| Compound | Symmetry | Case | Method | Remark | Result | experiment |
|---|---|---|---|---|---|---|
| Mg3GeSi4N8 | C2 | - | B1WC | - | computed maximum gap around the Fermi energy 1.284 eV; computed HOMO-LUMO energy gap ΔE$_{HL}$ 0.821 eV | - |
| chalcopyrite MgGeAs$_{2}$ | - | - | HSE06 | - | computed maximum gap around the Fermi energy 1.514 eV; computed HOMO-LUMO energy gap ΔE$_{HL}$ 1.514 eV | - |
| Tl$_{2}$Cu$_{2}$HfSe$_{4}$ | C2/m, no. 12 | $\mathrm{V_{Cu}}^{0}$ center, 27 atoms/cell | HSE06 | doubtful: the run may have ended in a false, metastable or unconverged electronic or spin state | computed maximum gap around the Fermi energy 0.894 eV; computed HOMO-LUMO energy gap ΔE$_{HL}$ 0.000 eV | - |
| Pb$_{2}$Bi$_{2}$S$_{3}$Po$_{2}$ | P-3m1, no. 164 | - | HISS | - | computed maximum gap around the Fermi energy 0.763 eV; computed HOMO-LUMO energy gap ΔE$_{HL}$ 0.763 eV | - |
| ordered Mg$_{0.25}$Cd$_{0.25}$Hg$_{0.5}$Se | I-42m, no. 121 | - | DD-PBE0+SOC | - | computed maximum gap around the Fermi energy 0.859 eV; computed HOMO-LUMO energy gap ΔE$_{HL}$ 0.859 eV | - |
| HfPtS$_{3}$Se | - | 2D form | GW (G₀W₀@r2SCAN) | - | computed maximum gap around the Fermi energy 2.370 eV; computed HOMO-LUMO energy gap ΔE$_{HL}$ 2.370 eV | - |
| BiTaO4 | P-1 | La substituting for Ta (site 1 of 2), 1 in 4 | HSE06 | doubtful | computed maximum gap around the Fermi energy 2.460 eV | undoped BiTaO4 (P-1): band gap = 3.06 eV (powder, UV-vis diffuse reflectance) |
| perovskite YScO$_{3}$ | - | $\mathrm{Sr_{Sc}}$ center, 1 out of 8 | DD-RSH-CAM | - | computed maximum gap around the Fermi energy 3.833 eV; computed HOMO-LUMO energy gap ΔE$_{HL}$ 3.594 eV; M$_{tot}$ per cell 1 μ_B; maximum local spin moment 0.774 μ_B | YScO3 (amorphous): band gap = 6.0 eV (film) |
| Ga3Al2BAs6 | C2 | - | rev-vdW-DF2 | - | computed maximum gap around the Fermi energy 0.993 eV; computed HOMO-LUMO energy gap ΔE$_{HL}$ 0.993 eV | - |
| Cu$_{2}$HgSnS$_{3}$Se | Cm, no. 8 | $\mathrm{I_{Se}}$ center, 1 out of 4 | HSE06 | - | computed maximum gap around the Fermi energy 0.445 eV; computed HOMO-LUMO energy gap ΔE$_{HL}$ 0.000 eV | - |
| LiFeTi$_{2}$O$_{6}$ | R3, no. 146 | $\mathrm{V_{O}}^{0}$ center (site 1 of 2), 40 atoms/cell | HSE06 | not the ground state; doubtful | computed maximum gap around the Fermi energy 1.535 eV | - |
| Mg$_{6}$ZrO$_{8}$ | Fm-3m, no. 225 | $\mathrm{S_{O}}$ center (5-fold site), 1 out of 32 | DD-r2SCANH | - | computed maximum gap around the Fermi energy 6.743 eV; computed HOMO-LUMO energy gap ΔE$_{HL}$ 6.743 eV | - |
| Ta2Ru3Si2 | R3m | Pd substituting for Ru (site 1 of 3), 1 in 12 | HSE06 | - | computed maximum gap around the Fermi energy 0.788 eV; computed HOMO-LUMO energy gap ΔE$_{HL}$ 0.000 eV | - |
| NiRe$_{2}$O$_{8}$ | P-3m1, no. 164 | - | HSE06 | - | computed maximum gap around the Fermi energy 4.931 eV; computed HOMO-LUMO energy gap ΔE$_{HL}$ 4.931 eV; maximum local spin moment 1.764 μ_B | - |
| Sc2Ni2BiSb | R3m | Co substituting for Ni (next to 1 Bi, 3 Sb and 4 Sc), 1 in 8 | PBEsol | - | computed maximum gap around the Fermi energy 0.215 eV; computed HOMO-LUMO energy gap ΔE$_{HL}$ 0.000 eV | - |
| Si2SSe3 | Cm | I substituting for Se (site 1 of 3), 1 in 24 | M08-HX | doubtful | computed maximum gap around the Fermi energy 2.627 eV | - |